DFT results

Q: What does PET-MAD-S 1.6 (machine-learned potential) give for Mo$_2$Sn$_3$Se$_{10}$ [C2/m] (remark: doubtful: it includes the strain energy of another functional's geometry)?
A: The E$_f$ is -0.37 eV atom⁻¹.

Task: estimate the DFT (r2SCAN) result for CrFe2Rh [I4/mmm] (remark: doubtful; without LO-TO splitting).
Answer: highest Γ-point phonon frequency 269 1/cm

Q: What does hybrid DFT (HSE06) give for Ac$_2$SeTeH$_2$ [P$\bar{3}$m1] (cell parameters taken from Ac$_2$SeTeF$_2$)?
A: The calculated lowest direct bandgap is 2.925 eV, the Hill-averaged shear modulus G$_H$ is 37.30 GPa, the E$_{Hill}$ is 89.75 GPa, the elastic stiffness c11 is 104.5 GPa, the elastic stiffness c12 is 26.67 GPa and the elastic stiffness c13 is 25.21 GPa.

Q: What does DFT (r2SCAN) give for LaNiAl [P$\bar{6}$2m]?
A: The density of states N(E) averaged over approximately E$_F$ ± 0.2 eV is 0.697 states/eV per atom.

Q: What does DFT (r2SCAN) give for YIrAl [P$\bar{6}$2m] (remark: without LO-TO splitting)?
A: The highest Γ-point phonon frequency is 315 1/cm.

Q: What does SevenNet-0 (machine-learned potential) give for ordered CoAl$_{0.75}$Ga$_{0.25}$ [P4/mmm] (P = 10 GPa)?
A: The V/N is 11.2 Å³ per atom.

Q: What does DFT (r2SCAN) give for modified spinel Mg$_2$SiO$_4$ (biaxially strained by +3.6% in the (001) plane)?
A: The V/N is 10.0 Å³ per atom.
Experimentally, unstrained Mg2SiO4 (Imma) has a volume of 9.62 Å³/atom (diffraction).

Q: What does r²SCAN+rVV10 give for ordered Sn$_{0.375}$Si$_{0.625}$C [P3m1] (P = 0.5 GPa)?
A: The volume change is -0.536 %.

Q: What does rev-vdW-DF2 give for PbSrPBr [R3m] (+1.5% uniaxial strain along [1-100])?
A: The V/N is 31.0 Å³ per atom.

Task: estimate the DFT (PBEsol) result for Ca$_2$HgO$_3$ [P$\bar{3}$m1].
Answer: static dielectric constant ε$_0$ 21.0

Q: What does rev-vdW-DF2 give for SnPSe [Pnna]?
A: The V/N is 27.4 Å³ per atom.

Q: What does GW (G0W0 from PBE) give for ordered InSe$_{0.5}$S$_{0.5}$ [P$\bar{6}$m2] (+2% biaxial strain in (0001), no Poisson relaxation)?
A: The calculated E$_{gap}$ is 0.86 eV.

Task: estimate the DFT (r2SCAN) result for Y$_2$Pd$_6$Al [C2/m].
Answer: mean radius of the first coordination shell around the palladium site 2.839 Å

Task: estimate the DFT (PBEsol) result for Ta$_4$IrZn$_3$ [Pmmm].
Answer: density of states N(E) averaged over approximately E$_F$ ± 0.2 eV 0.514 states/eV per atom

Q: What does DFT (PBEsol) give for NaAgCdSeS [P3m1] (uniaxial ε_[1$\bar{1}$00] = +3%, ε$_⊥$ = 0)?
A: The energy relative to the unstrained structure is 3.731 meV atom⁻¹ and the uniaxial stress (tension positive) is 2.021 GPa.

Q: What does DFT (PBEsol) give for CuAu-ordered CuInS$_2$ [P$\bar{4}$m2]?
A: The reflectivity R(λ = 589 nm) is 26.39 %, the real part of the complex refractive index at 589 nm is 2.841, the extinction coefficient at 589 nm is 0.827, the real part of the complex refractive index at 193 nm is 1.812 and the extinction coefficient at 193 nm is 1.776.
Experimentally, CuInS2 (chalcopyrite, I-42d) has a refractive index of 2.6.

Task: estimate the BEEF-vdW result for Hf$_2$CoMg [F$\bar{4}$3m].
Answer: magnetic moment per atom 0.25 μB per atom

Q: What does HSEsol+SOC give for Lu$_2$SiSe [R$\bar{3}$m] (cell parameters taken from Sc$_2$SiSe)?
A: The calculated E$_{gap}$ is 0.00 eV.

Task: estimate the rev-vdW-DF2 result for Hf3SSeTe4 [P3m1, No. 156] (biaxially strained by +1.6% in the (0001) plane, cell otherwise fixed).
Answer: calculated E$_{gap}$ 0.00 eV

Task: estimate the rVV10+SOC result for O [P4$_1$2$_1$2].
Answer: magnetic moment per atom 1.00 μB per atom

Task: estimate the HSE12s result for SiSb$_4$Te$_7$ [P$\bar{3}$m1] (biaxially strained by -2.4% in the (0001) plane).
Answer: calculated lowest direct bandgap 0.422 eV

Task: estimate the DFT-LDA result for C$_5$H$_{11}$NO$_2$ [P2$_1$/c] (P = 2 GPa) (remark: doubtful).
Answer: CBM effective mass 2.99 m0

Task: estimate the CHGNet 0.3.0 (machine-learned potential) result for CdAg$_3$ [P6$_3$/mmc] (biaxially strained by -0.75% in the (0001) plane).
Answer: energy relative to the unstrained structure 0.524 meV atom⁻¹ and mean biaxial stress (tension positive) -0.557 GPa

Task: estimate the MACE-MPA-0 (machine-learned potential) result for CaFeSb$_2$O$_6$ [R3].
Answer: V/N 13.7 Å³ per atom